DFT results

GGA-PBEsol gives MgCdHgZnO4 (space group Cm) an atomic volume of 14.0 A^3/atom.

GGA-PBEsol predicts that AgSc2In (space group P4/mmm) has an atomic volume of 20.7 A^3/atom.

optB86b-vdW predicts that BeCd2O3 (space group Imm2) has an atomic volume of 12.6 A^3/atom.

r²SCAN predicts that Cs2Pd2CoS4 (space group Fmmm) has an atomic volume of 26.4 A^3/atom.

HSE gives AlB2-type TaB2 (space group P6/mmm) an atomic volume of 9.1 A^3/atom. Experiment gives TaB2 (P6/mmm) a volume of 8.93 Å³/atom (diffraction).

rev-vdW-DF2 gives Sr2Zn2In2GaPb3 (space group C2) an atomic volume of 28.9 A^3/atom.

r²SCAN predicts that Nb2V3Al (space group R-3m) has an atomic volume of 15.2 A^3/atom.

SG4 gives BaScAgTe2Se (space group Cmcm) an atomic volume of 27.2 A^3/atom.